DFT results

formula	symmetry	case	functional	remark	calculated energy gap [eV]	measured
CaPbTi2O6	Pmm2, #25	P = 2.5 GPa	DFT (PBE)	-	2.32	-
LaCu2Ge2	I4/mmm, #139	-	SCAN	-	0.00	-
HfSe2	-	ultrathin sheet	HSE06 hybrid DFT	-	1.16	-
NiCo2PtAl2	P-4m2, #115	-	DFT-LDA	-	0.00	-
Mg2SnSe3	Immm, #71	constrained to the Mg2SnS3 lattice	PBE+D3(BJ)	-	0.16	-
In3GaP2As2	Cm, #8	(010) in-plane biaxial strain of +1.6%	WC	-	0.00	-
GaBAsSb	P3m1, #156	-	MS2	-	0.00	-
Pb2ZrTiO6	Imm2, #44	-	DFT (PBE)	-	2.43	-
monoclinic HfO2	P21/c	+1% biaxial strain in the (010) plane, other dimensions held	r2SCAN meta-GGA	-	4.54	unstrained HfO2 (monoclinic, P21/c): band gap = 5.8 eV
InCuO	Pma2, #28	-	HSEsol	doubtful: the step to a band edge, which was taken from another method's bands, may not hold here	0.00	-
anosovite-type Ta3N5	-	-	revPBE	-	1.22	-
CdF2	-	sheet	PBE0@PBE	-	6.70	-
tetragonal PbTiO3	P4mm	-	r2SCANh	-	2.77	-
Ba2ZrTiO6	Amm2, #38	-	revPBE	-	2.78	Ba2ZrTiO6 (alloy, Pm-3m): band gap = 3.3 eV (diffuse reflectance)
Hf4N4SO	Cm, #8	-	DFT (PBE)	-	3.03	-
Ni2Ge	P6_3/mmc, #194	-	SCAN	-	0.00	-
MnFe3	Pm-3m, #221	-	r2SCAN meta-GGA	-	0.00	-
Ba2ZrSnO6	P4/mmm	+3.6% biaxial strain in the (110) plane, other dimensions held	HSE06@PBE	-	4.35	unstrained BaZr0.5Sn0.5O3 (alloy, Pm-3m): band gap = 4.2 eV (UV-vis diffuse reflectance at room temperature)
α-cristobalite GeO2	-	+2.4% biaxial strain in (001), no Poisson relaxation	DFT-LDA	-	3.62	unstrained GeO2 (rutile, P42/mnm): band gap = 4.68 eV (10 K, optical absorption)
HfW2N3	P2/m, #10	constrained to the HfNb2N3 lattice	SCAN	-	0.00	-
KLiSnN2	P-4m2	+0.5% biaxial strain in the (100) plane	r2SCAN meta-GGA	-	0.85	-
WMoO6	-	sheet	DFT-LDA	-	0.78	-
Hf3NbO8	Pm-3m, #221	P = 4.5 GPa	WC	-	0.00	-
In4GaAl2P7	R3m	-1% uniaxial strain along [0001]	DFT (PBE)	-	0.98	-
Ta2CN	Pmmn, #59	-	DFT (PBEsol)	-	0.00	-
BrF3	Cmc21	+1% uniaxial strain along [001]	HSE06@PBE	-	3.93	-
CuAu-ordered In0.5Ga0.5Sb	-	-	B3LYP	doubtful: the run may have ended in a false, metastable or unconverged electronic or spin state	0.44	In0.5Ga0.5Sb (alloy, F-43m): band gap = 0.43 eV
ordered Ga0.5Al0.5N	P-4m2, #115	-	HSE06 hybrid DFT	-	4.02	-
SrTiNi2Zn	Amm2	-	rSCAN	-	0.00	-
Se5S	P1, #1	-	rev-vdW-DF2	-	0.66	-
ZrSSe	-	sheet	LDA (VWN)	-	0.72	-
Na2TeO3	Pma2, #28	+1.5% strain applied along the [100] axis	HSE06@PBE	-	3.64	-